Calculated properties

Si$_7$Ge$_9$ (space group P3m1) was studied in DFT (r2SCAN), where its lattice parameter a equals 3.918 angstrom, its lattice constant c equals 25.88 angstrom, its crystal density equals 4.104 g/cm3, its mean nearest-neighbour (NN) spacing equals 2.398 angstrom, its shortest Si–X distance (X in the first shell) equals 2.367 angstrom and its distance from Si to its farthest first-shell neighbor equals 2.416 angstrom.

Within DFT (r2SCAN), NbAuLi (space group Cmme) (under 6 GPa) is found to have a lattice parameter a of 3.977 angstrom, a lattice constant b of 3.977 angstrom, a lattice constant c of 11.68 angstrom, a crystal density of 10.68 g/cm3, a mean nearest-neighbour (NN) spacing of 2.663 angstrom and a shortest Nb–X distance (X in the first shell) of 2.812 angstrom.

Within r²SCAN+D3(BJ), rhombohedral WS$_2$ (under 1.5 GPa) is found to have a lattice parameter a of 3.160 angstrom, a lattice constant c of 18.15 angstrom, a crystal density of 7.872 g/cm3, a mean nearest-neighbour (NN) spacing of 2.400 angstrom, a shortest S–X distance (X in the first shell) of 2.400 angstrom and a distance from S to its farthest first-shell neighbor of 2.401 angstrom. Experiment gives WS2 (3R, R3m) at ambient pressure a = 3.149, c = 18.434 Å and a density of 7.73 g/cm³.

Within DFT (PBEsol), Au$_2$SnGeAs$_2$ (space group P1) is found to have a lattice parameter a of 4.941 angstrom, a lattice constant b of 4.945 angstrom, a lattice constant c of 6.464 angstrom, a crystal density of 8.892 g/cm3 and a mean nearest-neighbour (NN) spacing of 2.505 angstrom.

Within DFT (r2SCAN), WC-type ZrS is found to have a lattice parameter a of 3.456 angstrom, a lattice constant c of 3.462 angstrom, a crystal density of 5.718 g/cm3, a mean nearest-neighbour (NN) spacing of 2.641 angstrom, a shortest S–X distance (X in the first shell) of 2.641 angstrom and a distance from S to its farthest first-shell neighbor of 2.641 angstrom. When ZrS (P-6m2) is measured, a = 3.446, c = 3.445 Å (powder).

β-CoGa was studied in DFT (r2SCAN), where its lattice parameter a equals 2.844 angstrom, its crystal density equals 9.287 g/cm3, its mean nearest-neighbour (NN) spacing equals 2.463 angstrom, its shortest Ga–X distance (X in the first shell) equals 2.463 angstrom and its distance from Ga to its farthest first-shell neighbor equals 2.463 angstrom. In experiments on CoGa (Pm-3m), a = 2.875 Å (B2).

Within r²SCAN+D3(BJ), Nb$_3$WS$_8$ (space group C2/m) is found to have a lattice parameter a of 11.52 angstrom, a lattice constant b of 6.655 angstrom, a lattice constant c of 8.230 angstrom, a crystal density of 5.293 g/cm3, a mean nearest-neighbour (NN) spacing of 2.444 angstrom and an angle between the a and c axes of the conventional cell of 134.4 degrees.

CaDyIr2Al (space group C2) was studied in DFT (PBEsol), where its lattice parameter a equals 6.967 angstrom, its lattice constant b equals 8.629 angstrom, its lattice constant c equals 4.001 angstrom, its crystal density equals 10.35 g/cm3, its mean nearest-neighbour (NN) spacing equals 2.689 angstrom and its average distance from Dy to its 15 nearest neighbors equals 3.256 angstrom.

TiWCoCu (space group Pmmm) (uniaxially strained by -1% along [001]) was studied in DFT (r2SCAN), where its lattice parameter a equals 3.589 angstrom, its lattice constant b equals 3.757 angstrom, its lattice constant c equals 3.894 angstrom, its crystal density equals 11.20 g/cm3, its mean nearest-neighbour (NN) spacing equals 2.598 angstrom and its shortest Ti–X distance (X in the first shell) equals 2.598 angstrom.

Ta5Ni (space group P-1) was studied in DFT (r2SCAN), where its lattice parameter a equals 3.316 angstrom, its lattice constant b equals 5.390 angstrom, its lattice constant c equals 6.263 angstrom, its crystal density equals 15.82 g/cm3, its mean nearest-neighbour (NN) spacing equals 2.761 angstrom and its average distance from Ni to its 8 nearest neighbors equals 2.760 angstrom.

Ta$_{10}$MoW (space group C2/m) ((001)-plane biaxial strain: -0.75%) was studied in DFT (r2SCAN), where its lattice parameter a equals 5.667 angstrom, its lattice constant b equals 9.155 angstrom, its lattice constant c equals 8.559 angstrom, its crystal density equals 16.54 g/cm3, its mean nearest-neighbour (NN) spacing equals 2.799 angstrom and its shortest Mo–X distance (X in the first shell) equals 2.772 angstrom.

Within hybrid DFT (HSE06), TiSiO$_4$ (space group F$\bar{4}$3m) is found to have a lattice parameter a of 7.870 angstrom, a crystal density of 1.907 g/cm3 and a mean nearest-neighbour (NN) spacing of 1.646 angstrom.

SrMgSb (space group I4/mmm) (at 2 GPa) was studied in DFT (r2SCAN), where its lattice parameter a equals 4.544 angstrom, its lattice constant c equals 16.51 angstrom, its crystal density equals 4.552 g/cm3, its mean nearest-neighbour (NN) spacing equals 3.146 angstrom, its shortest Sb–X distance (X in the first shell) equals 3.074 angstrom and its distance from Sb to its farthest first-shell neighbor equals 3.404 angstrom.

chalcostibite CuSbS$_2$ ((100)-plane biaxial strain: +1.2%) was studied in DFT (r2SCAN), where its lattice parameter a equals 6.055 angstrom, its lattice constant b equals 3.837 angstrom, its lattice constant c equals 14.74 angstrom, its crystal density equals 4.839 g/cm3, its mean nearest-neighbour (NN) spacing equals 2.329 angstrom and its shortest S–X distance (X in the first shell) equals 2.286 angstrom. In experiments on CuSbS2 (orthorhombic chalcostibite, Pnma), a = 6.021, b = 3.802, c = 14.501 Å (powder XRD, on the paper's own axes). In experiments on unstrained CuSbS2 (chalcostibite, Pnma), the density is 4.959 g/cm³ (natural mineral, specific gravity).

delafossite CuAlO$_2$ (space group R$\bar{3}$m) ((10$\bar{1}$0)-plane biaxial strain: +1%) was studied in DFT (r2SCAN), where its lattice parameter a equals 2.839 angstrom, its lattice constant c equals 17.14 angstrom, its crystal density equals 5.063 g/cm3, its mean nearest-neighbour (NN) spacing equals 1.889 angstrom, its shortest O–X distance (X in the first shell) equals 1.885 angstrom and its distance from O to its farthest first-shell neighbor equals 1.916 angstrom. When unstrained CuAlO2 (3-layer polytype, R-3m) is measured, a = 2.86, c = 16.94 Å (powder). When unstrained CuAlO2 (delafossite, R-3m) is measured, the density is 5.06 g/cm³.

HfTi3O8 (space group P2/m) was studied in DFT (r2SCAN), where its lattice parameter a equals 4.648 angstrom, its lattice constant b equals 3.032 angstrom, its lattice constant c equals 9.305 angstrom, its crystal density equals 5.700 g/cm3, its mean nearest-neighbour (NN) spacing equals 1.973 angstrom and its angle between the a and c axes of the conventional cell equals 90.15 degrees.

MgMnTeO$_6$ (space group P312) was studied in DFT (PBEsol) (remark: not the ground state), where its lattice parameter a equals 4.969 angstrom, its lattice constant c equals 4.538 angstrom, its crystal density equals 5.181 g/cm3 and its mean nearest-neighbour (NN) spacing equals 1.925 angstrom.

Within DFT (r2SCAN), AgInZrSe$_3$ (space group P2$_1$/m) is found to have a lattice parameter a of 8.601 angstrom, a lattice constant b of 3.943 angstrom, a lattice constant c of 9.498 angstrom, a crystal density of 5.949 g/cm3, a mean nearest-neighbour (NN) spacing of 2.745 angstrom and an angle between the a and c axes of the conventional cell of 107.3 degrees.

Within DFT (r2SCAN), Y2AlN3 (space group Immm) (+1.6% biaxial strain in the (010) plane) is found to have a lattice parameter a of 3.303 angstrom, a lattice constant b of 4.759 angstrom, a lattice constant c of 9.925 angstrom, a crystal density of 5.253 g/cm3, a mean nearest-neighbour (NN) spacing of 2.266 angstrom and a shortest N–X distance (X in the first shell) of 2.210 angstrom.

Within DFT (r2SCAN), BaCaAg$_2$Te$_2$F$_2$ (space group P4mm) (under 1 GPa) is found to have a lattice parameter a of 4.317 angstrom, a lattice constant c of 9.699 angstrom, a crystal density of 6.305 g/cm3, a mean nearest-neighbour (NN) spacing of 2.680 angstrom, a shortest F–X distance (X in the first shell) of 2.425 angstrom and a distance from F to its farthest first-shell neighbor of 2.653 angstrom.

K$_5$CuSb$_2$ (space group R$\bar{3}$m) was studied in DFT (r2SCAN), where its lattice parameter a equals 5.941 angstrom, its lattice constant c equals 28.10 angstrom, its crystal density equals 2.915 g/cm3 and its mean nearest-neighbour (NN) spacing equals 3.158 angstrom.

Within hybrid DFT (HSE06), InAl5AsSb5 (space group P3m1) (-1.5% biaxial strain in the (11-20) plane) is found to have a lattice parameter a of 4.318 angstrom, a lattice constant c of 20.99 angstrom, a crystal density of 4.519 g/cm3, a mean nearest-neighbour (NN) spacing of 2.608 angstrom, a shortest As–X distance (X in the first shell) of 2.437 angstrom and a distance from As to its farthest first-shell neighbor of 2.651 angstrom.

AgAuCl$_4$ (space group C2/c) ((001)-plane biaxial strain: +1%) was studied in r²SCAN+D3(BJ), where its lattice parameter a equals 12.55 angstrom, its lattice constant b equals 4.108 angstrom, its lattice constant c equals 12.98 angstrom, its crystal density equals 5.056 g/cm3, its mean nearest-neighbour (NN) spacing equals 2.372 angstrom and its shortest Au–X distance (X in the first shell) equals 2.306 angstrom. Experiment gives AgAuCl4 (C2/c) b = 4.101 Å (on the paper's own axes).

Within DFT (r2SCAN), NiAl2 (space group P21/m) is found to have a lattice parameter a of 4.444 angstrom, a lattice constant b of 2.762 angstrom, a lattice constant c of 6.491 angstrom, a crystal density of 4.700 g/cm3, a mean nearest-neighbour (NN) spacing of 2.475 angstrom and an angle between the a and c axes of the conventional cell of 92.36 degrees.

w-BN was studied in DFT (r2SCAN), where its lattice parameter a equals 2.547 angstrom, its lattice constant c equals 4.212 angstrom, its crystal density equals 3.485 g/cm3, its mean nearest-neighbour (NN) spacing equals 1.562 angstrom, its shortest B–X distance (X in the first shell) equals 1.562 angstrom and its distance from B to its farthest first-shell neighbor equals 1.578 angstrom. As measured, it has a = 2.55, c = 4.215 Å (wurtzite (B4), X-ray powder diffraction) and a density of 3.49 g/cm³ (wurtzite, calculated from X-ray data).

Within DFT (r2SCAN), Hf$_2$NbRh$_6$Zn$_3$ (space group Immm) (uniaxially strained by -2.25% along [010]) is found to have a lattice parameter a of 4.433 angstrom, a lattice constant b of 6.055 angstrom, a lattice constant c of 13.30 angstrom, a crystal density of 11.76 g/cm3, a mean nearest-neighbour (NN) spacing of 2.664 angstrom and a shortest Rh–X distance (X in the first shell) of 2.647 angstrom.

Within hybrid DFT (HSE06), InGa$_3$As$_4$ (space group Pmm2) ((010)-plane biaxial strain: +0.5%) is found to have a lattice parameter a of 4.108 angstrom, a lattice constant b of 8.173 angstrom, a lattice constant c of 5.818 angstrom, a crystal density of 5.302 g/cm3, a mean nearest-neighbour (NN) spacing of 2.486 angstrom and a shortest As–X distance (X in the first shell) of 2.457 angstrom.

Within DFT (r2SCAN), Ti$_3$C$_2$Si MAX phase is found to have a lattice parameter a of 3.066 angstrom, a lattice constant c of 17.70 angstrom, a crystal density of 4.511 g/cm3 and a mean nearest-neighbour (NN) spacing of 2.205 angstrom. Measurements on it find a = 3.062 Å (hexagonal) and a density of 4.52 g/cm³ (theoretical (X-ray) density).

Within DFT (r2SCAN), BaCaIr2Ge6 (space group Amm2) (at 6 GPa) is found to have a lattice parameter a of 6.242 angstrom, a lattice constant b of 6.218 angstrom, a lattice constant c of 9.938 angstrom, a crystal density of 8.589 g/cm3, a mean nearest-neighbour (NN) spacing of 2.574 angstrom and a shortest Ca–X distance (X in the first shell) of 3.227 angstrom.

B3N2As (space group I-4m2) (+2.25% uniaxial strain along [110]) was studied in DFT (r2SCAN), where its lattice parameter a equals 2.873 angstrom, its lattice constant c equals 12.10 angstrom, its crystal density equals 4.505 g/cm3, its mean nearest-neighbour (NN) spacing equals 1.716 angstrom, its shortest N–X distance (X in the first shell) equals 1.666 angstrom and its distance from N to its farthest first-shell neighbor equals 1.671 angstrom.

Within DFT (r2SCAN), marcasite-type RuAs2 (space group Pnnm) (+1% uniaxial strain along [001]) is found to have a lattice parameter a of 5.418 angstrom, a lattice constant b of 6.201 angstrom, a lattice constant c of 3.031 angstrom, a crystal density of 8.183 g/cm3, a mean nearest-neighbour (NN) spacing of 2.456 angstrom and a shortest As–X distance (X in the first shell) of 2.456 angstrom. In experiments on RuAs2 (Pnnm), a = 5.41, b = 6.17 Å (on the paper's own axes). In experiments on unstrained RuAs2 (marcasite, Pnnm), the density is 8.25 g/cm³ (from X-ray cell).

Within DFT (r2SCAN), anti-rutile Ti$_2$N is found to have a lattice parameter a of 4.935 angstrom, a lattice constant c of 3.023 angstrom, a crystal density of 4.951 g/cm3, a mean nearest-neighbour (NN) spacing of 2.072 angstrom, a shortest Ti–X distance (X in the first shell) of 2.072 angstrom and a distance from Ti to its farthest first-shell neighbor of 2.073 angstrom. As measured, it has a = 4.945, c = 3.034 Å (diffraction) and a density of 4.91 g/cm³ (X-ray density).